Computed values

Task: estimate the r2SCAN result for the (101) face of CaZn (Pm-3m, No. 221) (film thickness 10.2 Å).
Answer: mean density of states in a window of roughly ±0.2 eV centred on EF 0.769 states/eV per atom

Q: What does PBEsol give for the (11-20) face of CoPd3 (R-3m, No. 166) (film thickness 8.1 Å)?
A: The surface energy σ is 2.0 J/m2.

Q: What does r²SCAN+D4+SOC give for Ag4Zn4AlGa3Te12 (P1)?
A: The computed E_gap is 0.5 eV.

Task: estimate the PBEsol result for Ca2MnSnSe4 (P2/m, No. 10).
Answer: maximum local spin moment 4.459 μ_B

Q: What does LDA give for As_Bi (site 3 of 3) in Y4SbBi3 (P2/c, No. 13) (sublattice concentration 1/12) (remark: doubtful)?
A: The mean density of states in a window of roughly ±0.4 eV centred on EF is 0.163 states/eV per atom.

Task: estimate the PBEsol result for AuGa (Pnma, No. 62).
Answer: average volume per atom 17 Å³ per atom
In the lab, it shows a volume of 17.14 Å³/atom (diffraction).

Q: What does r²SCAN+rVV10 give for Sn2O3 (R-3, No. 148)?
A: The unit-cell parameter a is 5.314 angstrom, the unit-cell parameter c is 20.60 angstrom, the ρ_calc is 5.644 g/cm³, the average nearest-neighbor distance is 2.079 angstrom and the avg. interlayer spacing is 6.867 angstrom.

Task: estimate the HSE06 result for Zn_Si in chalcopyrite MgSiAs2 (sublattice concentration 1/10).
Answer: ΔE_sub 2.0 eV

Q: What does HSE06 give for the (100) face of RbMgBi (P4/nmm, No. 129) (film thickness 9.9 Å)?
A: The computed E_gap is 0.9 eV.

Q: What does GAM give for Ag2In (P-62m) (remark: doubtful: the k-mesh, or the interpolation on it, may be too coarse)?
A: The mean density of states in a window of roughly ±0.4 eV centred on EF is 0.292 states/eV per atom.

Task: estimate the LDA result for neutral V_Cu in Cu2InGaO4 (P-3m1, No. 164) (vs. pure elements, 32 atoms/cell) (remark: doubtful: it includes the strain energy of another functional's geometry).
Answer: formation energy E_f 1.4 eV

Task: estimate the r2SCAN result for As_S in Rb2TaSCl5 (I4mm, No. 107) (sublattice concentration 1/4).
Answer: total magnetization of the cell 1 μ_B and maximum local spin moment 0.404 μ_B

Task: estimate the r2SCAN result for C_O in Sc3ZnO (P6_3/m, No. 176) (sublattice concentration 1/6).
Answer: ΔE_sub 4.7 eV

Task: estimate the PBEsol result for neutral B_i in SrPt4Ga2 (P4_2/mnm, No. 136) (28-atom supercell).
Answer: mean density of states in a window of roughly ±0.4 eV centred on EF 0.349 states/eV per atom

Task: estimate the HISS result for the (001) face of YScN2 (I4_1/amd, No. 141) (film thickness 7.0 Å).
Answer: computed E_gap 1.9 eV

Task: estimate the MVS result for SrRh2Zn2 (I4/mmm, No. 139).
Answer: mean density of states in a window of roughly ±0.2 eV centred on EF 0.402 states/eV per atom

Q: What does PET-OMat-S (machine-learned potential) give for the (0001) face of Nb4Mo3Ru2 (P-3m1, No. 164) (film thickness 8.2 Å)?
A: The surface energy σ is 3.2 J/m2.

Task: estimate the HISS result for the (10-10) face of Hf6ZnSn2 (P-62m, No. 189) (film thickness 19.8 Å) (remark: doubtful: it includes the strain energy of another functional's geometry).
Answer: surface energy σ 2.1 J/m2

Q: What does r²SCAN+rVV10 give for Mo substituting for In in InNbO4 (P2/c) (1 in 4)?
A: The total magnetization of the cell is 3 μ_B and the maximum local spin moment is 1.853 μ_B.

Task: estimate the r²SCAN+SOC result for NbCu2 (P63/mmc).
Answer: mean density of states in a window of roughly ±0.4 eV centred on EF 1.050 states/eV per atom

Task: estimate the rSCAN result for neutral Hf_Ti (next to 8 Ge and 4 Ti) in HfTi3Ge4 (Pmmm, No. 47) (32-atom supercell).
Answer: mean density of states in a window of roughly ±0.4 eV centred on EF 0.477 states/eV per atom

Q: What does HSEsol give for neutral S_Te in Zn3S2Te (Imm2, No. 44) (30-atom supercell)?
A: The computed width of the largest electronic gap close to EF is 2.114 eV and the computed occupied-unoccupied gap is 2.114 eV.

Q: What does HSEsol give for W2Rh3Zn (P4/mmm, No. 123)?
A: The mean density of states in a window of roughly ±0.2 eV centred on EF is 0.406 states/eV per atom.

Q: What does r²SCAN+D3(BJ)-ATM give for Cd_Cu in RbCuO (I4/mmm, No. 139) (sublattice concentration 1/12)?
A: The total magnetization of the cell is 1 μ_B and the maximum local spin moment is 0.129 μ_B.